crystal, symmetry, case, method, remark, result, lab value
Ti₄Fe₂As₃ (010), Amm2, 22.1 Å slab, SOGGA, doubtful, work function Φ 3.9 eV, -
Sc3Ga, Pm-3m, "neutral O interstitial, 32-atom cell, Sc-rich", LDA, doubtful: it includes the strain energy of another functional's geometry, formation enthalpy -7.1 eV, -
honeycomb Li₂IrO₃, -, -, HSE06, -, calculated bandgap energy 1.5 eV, band gap 0.34 eV (optical conductivity onset)
Sc₅Ti₃N₈, R-3m, "In_Sc center (site 3 of 3), sublattice concentration 1/10", HSE06, doubtful: it includes the strain energy of another functional's geometry, energy of substitution 5.9 eV, -
TaMo2CrN2, P4mm, -, r²SCAN, doubtful, average DOS within approximately ±0.4 eV of the Fermi level 0.372 states/eV per atom; spin polarization near the Fermi level 17.17 %; highest spin moment of any atom 2.478 μ_B, -
HfVO4, C2/m, "Sc substituting for V, 1 in 6", B3LYP, -, calculated largest energy gap near the Fermi level 2.573 eV; calculated HOMO-LUMO gap 2.573 eV; net spin magnetisation per cell 4 μ_B; highest spin moment of any atom 0.784 μ_B, -
Sb₂AsS₂, C2/m, "Pt_Sb center (3-fold site), sublattice concentration 1/12", LDA, doubtful: it includes the strain energy of another functional's geometry, energy of substitution 0.8 eV, -
Fe₃CoNi, -, "(11-20) film, t ≈ 7 Å, outermost Fe atoms replaced with Al", GGA-PBEsol, -, average DOS within approximately ±0.2 eV of the Fermi level 1.043 states/eV per atom; spin polarization near the Fermi level -39.94 %; highest spin moment of any atom 2.391 μ_B, -
Pt₂CuAl, I4/mmm, "V_Pt[0] center, calculated in a cell of 32 atoms", r2SCAN-L, -, average DOS within approximately ±0.4 eV of the Fermi level 0.261 states/eV per atom, -
delafossite YCuO₂, R-3m, "Sb_Cu center, sublattice concentration 1/7", r²SCAN, doubtful: the result may have an error that comes from the set-up or the analysis, highest spin moment of any atom 0.278 μ_B, -
YPt₅As, P4/mmm, -, AM05, -, average DOS within approximately ±0.4 eV of the Fermi level 0.266 states/eV per atom, -
SrHI, -, sheet, LDA, -, valence band maximum below the vacuum level 6.5 eV, -
SrCa₅S₆, C2/m, -, GGA-PBEsol, -, B0 60 GPa, -
Ca₂MgPt₂, Immm, -, HSE06, doubtful: it includes the strain energy of another functional's geometry, formation energy from the elements -0.9 eV atom⁻¹, -
La₃ZnIn₂ (101), P4/mmm, 10.8 Å slab, MS-B86bl, doubtful: it includes the strain energy of another functional's geometry, γ_surf 1.0 J/m2, -
MgPdCuO₄, Imma, "Mg_Pd[0] center, calculated in a cell of 28 atoms", MS-PBEl, -, net spin magnetisation per cell 6 μ_B; highest spin moment of any atom 0.836 μ_B, -